Calculated properties

HSE06 run on zinc-blende gallium nitride finished: ΔEf = -0.6 eV/atom [measured: GaN (P63mc): formation enthalpy -160 kJ/mol]
PBE run on monoclinic Rb₃Ta₂AsS₁₁ (space group Cc, #9) finished: ΔEf = -0.9 eV/atom
HSEsol run on AlB2-type magnesium diboride (space group P6/mmm, #191) finished: cell length a = 3.063 Å, c = 3.475 Å [measured: a = 3.086, c = 3.528 Å (powder XRD)]
revPBE+D3 run on Ba2B6O9(OH)4 (space group P21) finished: ΔEf = -2.2 eV/atom